Simulation summary

[HSE06@PBE] cadmium zinc oxide CdZn2O3 (#44), (010) surface plane, 20.0 Å thin film: calculated minimum direct band gap = 1.722 eV
[HSE06] (100)-oriented zirconium titanate surface (#119), 5.8 Å thin film: calculated minimum direct band gap = 4.464 eV [lab value: bulk ZrTiO4 (alloy, Pbcn): band gap = 3.65 eV (diffuse reflectance at room temperature)]
[PBEsol] (010)-oriented CClLaN2 surface (#11), 8.0 Å thin film: calculated minimum direct band gap = 3.364 eV
[PBE] (010)-oriented Ge5Si surface (#44), H-terminated 18.2 Å slab: calculated minimum direct band gap = 0.820 eV
[HSE06@PBE] indium gallium selenide In5GaSe6 (#8), 2D form, layer count 2: calculated minimum direct band gap = 1.707 eV
[PBEsol] Ca2SeTe (#160): calculated minimum direct band gap = 2.528 eV
[PBE+D3(BJ)] (11-20)-oriented PbSi surface (#186), 4.4 Å thin film: calculated minimum direct band gap = 0.508 eV
[HSE06@PBE] zinc-blende GaN (F-43m), (110) surface, 7.9 Å film: calculated minimum direct band gap = 2.830 eV [lab value: bulk GaN (zinc-blende, F-43m): band gap = 3.27 eV (approximate value)]
[PBE0@PBE] rock-salt SrS (Fm-3m), (110) surface, 12.9 Å film: calculated minimum direct band gap = 3.853 eV [lab value: bulk SrS (NaCl structure, Fm-3m): smallest direct gap = 4.83 eV (2 K, at X)]
[HSE06@PBE] alumina, (0001) slab, about 13 Å thick, with indium in place of the outermost aluminum: calculated minimum direct band gap = 3.614 eV
[WC] Ta2O5 (Cmmm): calculated minimum direct band gap = 2.712 eV [lab value: Ta2O5 (Amm2): band gap = 4.0 eV (powder, diffuse reflectance)]
[HSE06] barium platinum hydride Ba2PtH6 (#64), (110) surface plane, 8.2 Å thin film: calculated minimum direct band gap = 3.017 eV
[r2SCAN] (11-20)-oriented ferroelectric lithium niobate surface, 5.1 Å thin film: calculated minimum direct band gap = 4.012 eV [lab value: bulk LiNbO3 (R3c): smallest direct gap = 4.12 eV (optical absorption)]
[LDA] NaMgF3 (Pnma), (001) surface, 10.7 Å film: calculated minimum direct band gap = 5.705 eV
[MS2] (001)-oriented bismuth selenide surface (#62), 11.4 Å thin film: calculated minimum direct band gap = 1.355 eV [lab value: bulk Bi2Se3 (tetradymite, R-3m): band gap = 0.27 eV (298 K)]
[PBE] zinc-blende GaAs (F-43m) (remark: doubtful: the gap is so narrow that the bands may be crossed or inverted): calculated minimum direct band gap = 0.136 eV [lab value: band gap = 1.43 eV (bulk)]
[rVV10] GeSe2Sn (#26): calculated minimum direct band gap = 0.881 eV
[HSE06@PBE] PbSnS2 (Amm2), (010) surface, 8.2 Å film (remark: doubtful): calculated minimum direct band gap = 1.834 eV
[LAK] Sb4SeTe5 (#12), 2D form, layer count 2: calculated minimum direct band gap = 0.584 eV
[HSE06@PBE] Sb2Se2Te (#160) (remark: doubtful: the step to a band edge, which was taken from another method's bands, may not hold here): calculated minimum direct band gap = 0.216 eV
[HSE06] indium monotelluride (#160), 2D form, layer count 2: calculated minimum direct band gap = 1.683 eV [lab value: InTe (P63/mmc): band gap = 1.8 eV (film, 2 layers, scanning tunnelling spectroscopy)]
[optB88-vdW] cesium hexafluoroantimonate (#148): calculated minimum direct band gap = 4.399 eV
[HSEsol] (11-20)-oriented AlBN2 surface (#156), 8.6 Å thin film: calculated minimum direct band gap = 3.944 eV
[HSE06@PBE] (110)-oriented sphalerite-type cadmium selenide surface, 6.5 Å thin film: calculated minimum direct band gap = 2.268 eV [lab value: bulk CdSe (sphalerite, F-43m): band gap = 1.7 eV (300 K, direct)]
[r2SCAN+D3(BJ)] Al2GaNP2 (#119): calculated minimum direct band gap = 0.788 eV
[LDA] GaInSSe (#156), 2D form, layer count 4: calculated minimum direct band gap = 0.599 eV
[LDA] (110)-oriented Pb2SSe surface (#123), 9.0 Å thin film: calculated minimum direct band gap = 0.586 eV [lab value: bulk PbS0.5Se0.5 (alloy, Fm-3m): band gap = 0.33 eV (300 K)]
[PBEsol] alpha-tin selenide (#62), 2D form, layer count 2: calculated minimum direct band gap = 1.017 eV [lab value: bulk SnSe (orthorhombic layered Pmcn, Pnma): smallest direct gap = 1.05 eV (300 K, polarised white-light reflection/transmission)]
[PBE] yttrium scandium indium nitride Y2Sc2InN5 (#12): calculated minimum direct band gap = 1.312 eV
[LDA] tetragonal SiS2 (I-42d), (110) surface, 13.3 Å film: calculated minimum direct band gap = 2.328 eV
[HSE06@PBE] indium gallium phosphide In2GaP3 (#44), (100) surface plane, 8.1 Å thin film: calculated minimum direct band gap = 2.083 eV
[PBE] SnGe (R-3m), (0001) surface, 21.5 Å film, hydrogen-capped (remark: doubtful: the gap is so narrow that the bands may be crossed or inverted): calculated minimum direct band gap = 0.051 eV